First-principles data

LDA predicts that a N_i^{×} center in rock salt ScN (space group Fm-3m, No. 225) (32-site supercell, μ_Sc at the Sc-rich limit) (remark: doubtful: it includes the strain energy of another functional's geometry) has an energy of formation of 7.48 eV.
PBEsol+D3(BJ) predicts that a Bi_Ge center (site 1 of 5) in Sn6Ge5Si5 (space group P3m1, No. 156) (substitution level 1/15) has a calculated E_LUMO − E_HOMO of 0.000 eV.
PBEsol gives ilmenite-type MnNaCl3 a cell parameter a of 6.523 Å, a unit cell dimension c of 18.50 Å, a ρ of 2.693 g/cm3, an average nearest-neighbor distance of 2.534 Å and an average distance from Na to its 6 nearest neighbors of 2.801 Å. In experiments on it, a = 6.591, c = 18.627 Å (diffraction) and the density is 2.62 g/cm³ (ilmenite type, 293 K, immersion in toluene).
PBEsol predicts that a Ni_Si^{×} center in Ni2ScSi (space group P63/mmc, No. 194) (32-atom supercell, elemental reference states) has an energy of formation of 2.34 eV.